First-principles data

formula & symmetry & case & functional & average volume per atom [Å³ per atom] & measured \\
\hline
cubic ScAg$_2$Ga & No. 225 & - & PET-OMAD-S (machine-learned potential) & 17.1 & - \\
trigonal ScInGaN$_3$ & No. 156 & - & PBEsol & 11.1 & - \\
L1₂-ordered AgPd$_3$ & - & - & EAM (force field) & 15.2 & - \\
alpha-elemental tin & - & (111) in-plane biaxial strain of +2.4% & PBE & 37.8 & unstrained Sn (Fd-3m): volume 34.19 Å³/atom (diffraction) \\